First-principles data

* Ba2TcS4 in I4/mmm: PBEsol theoretical band gap 0.00 eV
* Ta3TiV2Pt2 in I4mm: MACE-MPA-0 (machine-learned potential) ΔH_f -0.37 eV per atom
* Ni3In4Sn in P4mm, +2.25% uniaxial strain along [110], other dimensions held: r2SCAN (remark: doubtful) density of electronic states g(E) within roughly 0.2 eV on either side of the Fermi level 0.473 states/eV per atom
* Y4BiS3 in I4/mmm: WC density of electronic states g(E) within roughly 0.2 eV on either side of the Fermi level 0.448 states/eV per atom
* In3PAs2 in Cm: QSGW (remark: doubtful: the k-mesh, or the interpolation on it, may be too coarse) theoretical band gap 0.70 eV; vs measured: In3PAs2 (alloy, F-43m): band gap = 0.7 eV (0 K, transmission edge and photoluminescence)
* α-NbO2 in I4_1/a: PBEsol+DMFT theoretical band gap 0.41 eV; vs measured: band gap = 0.88 eV
* Al2Si2P3Br3, sheet: GW (G0W0 from r²SCAN) theoretical band gap 4.25 eV
* YSc4Ir5 in P4/mmm, (001) plane strained biaxially by +0.8%: PET-OMat-S (machine-learned potential) cell volume per atom 17.6 A^3/atom
* delafossite PdCoO2 in R-3m: PET-OMat-S (machine-learned potential) cell volume per atom 10.5 A^3/atom
* InGa4PSb4 in I-4: r²SCAN0 theoretical band gap 1.63 eV
* Ge2Bi2Se5, ultrathin sheet, biaxially strained in plane by +0.5%: HSE06 CBM effective mass 0.13 m0
* Zr3CP in Cmcm: r²SCAN+SOC theoretical band gap 0.00 eV